Benchmark for TlInP2Se6 (P-1)

Volume
- lab: 26.06 Å³/atom (175 K, diffraction)
- calculated, rev-vdW-DF2: 26.64 Å³/atom
- calculated, r2SCAN+rVV10: 26.65 Å³/atom
- calculated, optB88-vdW: 27.24 Å³/atom
- calculated, vdW-DF-cx: 25.89 Å³/atom
- calculated, r2SCAN0: 28.13 Å³/atom
- calculated, optB86b-vdW: 26.54 Å³/atom
- calculated, DFT-LDA: 24.68 Å³/atom
- calculated, DFT (PBEsol): 26.22 Å³/atom
- calculated, vdW-DF3-opt2: 26.28 Å³/atom
- calculated, r2SCAN+D4: 27.18 Å³/atom
- calculated, vdW-DF2: 30.65 Å³/atom
- calculated, SCAN: 27.81 Å³/atom
- calculated, HSEsol: 26.81 Å³/atom
- calculated, r2SCAN meta-GGA: 28.23 Å³/atom